Computed values

Tl2Cd2GaTa3O14 (C2/m) by G₀W₀@r²SCAN -> calculated band gap by G0W0 1.59 eV
SrBa2Cs2O4 (C2/m) by G₀W₀@r²SCAN -> calculated band gap by G0W0 2.80 eV
Ba8K4SbAs3O4 (Pm) by G₀W₀@r²SCAN -> calculated band gap by G0W0 2.12 eV
rock-salt BaTe (Fm-3m) by G₀W₀@r²SCAN -> calculated band gap by G0W0 3.03 eV
SrBa2TeO6 (R-3) by G₀W₀@r²SCAN -> calculated band gap by G0W0 6.20 eV
NaSiBO4 (I-4) by G₀W₀@r²SCAN -> calculated band gap by G0W0 9.67 eV
post-aragonite SrCO3 by G₀W₀@r²SCAN -> calculated band gap by G0W0 8.08 eV
AuCs2I5 (I4mm) by G₀W₀@r²SCAN -> calculated band gap by G0W0 1.42 eV
Ca3SiO6 (C2/c) by G₀W₀@r²SCAN -> calculated band gap by G0W0 6.93 eV
Ba2Sr2O(O2)3 (Pmma) by G₀W₀@r²SCAN -> calculated band gap by G0W0 5.42 eV
Na2Th8(CN2)5N8 (R-3m) by G₀W₀@r²SCAN -> calculated band gap by G0W0 3.04 eV
GeO2 (Pbca) by G₀W₀@r²SCAN -> calculated band gap by G0W0 4.93 eV; vs lab value: GeO2 (rutile, P42/mnm): band gap = 4.68 eV
ReTaO6 (P4/n) by G₀W₀@r²SCAN -> calculated band gap by G0W0 2.23 eV
CaMgAl2Si2N6 (Pc) by G₀W₀@r²SCAN -> calculated band gap by G0W0 5.86 eV
Ti2GaKO6 (Cmcm) by G₀W₀@r²SCAN -> calculated band gap by G0W0 5.51 eV
GaTl2Cl9 (C222_1) by G₀W₀@r²SCAN -> calculated band gap by G0W0 3.77 eV
BeHgO2 (I-42d) by G₀W₀@r²SCAN -> calculated band gap by G0W0 1.55 eV
AlLiRb2As2 (Ibam) by G₀W₀@r²SCAN -> calculated band gap by G0W0 2.61 eV
Lu2YO4HSe (R-3m) by G₀W₀@r²SCAN -> calculated band gap by G0W0 3.74 eV
SrHfB2O6 (R-3c) by G₀W₀@r²SCAN -> calculated band gap by G0W0 8.26 eV
Al2Rb3H3F6 (P6_3/m) by G₀W₀@r²SCAN -> calculated band gap by G0W0 7.69 eV
K2TiSeS2 (C2/c) by G₀W₀@r²SCAN -> calculated band gap by G0W0 2.51 eV
LaRbSi2Te2O12 (P312) by G₀W₀@r²SCAN -> calculated band gap by G0W0 6.60 eV
AlSr2HF6 (Pnma) by G₀W₀@r²SCAN -> calculated band gap by G0W0 8.49 eV
Ba3H2Si2O6 (P-3m1) by G₀W₀@r²SCAN -> calculated band gap by G0W0 6.88 eV
Li2MgO2 (P-3m1), atoms: as cut by G₀W₀@r²SCAN -> calculated band gap by G0W0 8.43 eV
zinc-blende BP (F-43m), atoms: as cut by G₀W₀@r²SCAN -> calculated band gap by G0W0 2.14 eV; vs lab value: band gap = 2.2 eV (powder, optical spectroscopy)
Hg3Cd4O7HCl (P2/m) by G₀W₀@r²SCAN -> calculated band gap by G0W0 2.41 eV
BeCd4S5 (I-4) by G₀W₀@r²SCAN -> calculated band gap by G0W0 2.96 eV
W2CrO9 (P-1) by G₀W₀@r²SCAN -> calculated band gap by G0W0 3.68 eV
LiZn8GaSe2S8 (P21) by G₀W₀@r²SCAN -> calculated band gap by G0W0 3.38 eV
TaBiO4 (Pnna) by G₀W₀@r²SCAN -> calculated band gap by G0W0 4.62 eV; vs lab value: TaBiO4 (P-1): band gap = 3.06 eV (powder, UV-vis diffuse reflectance)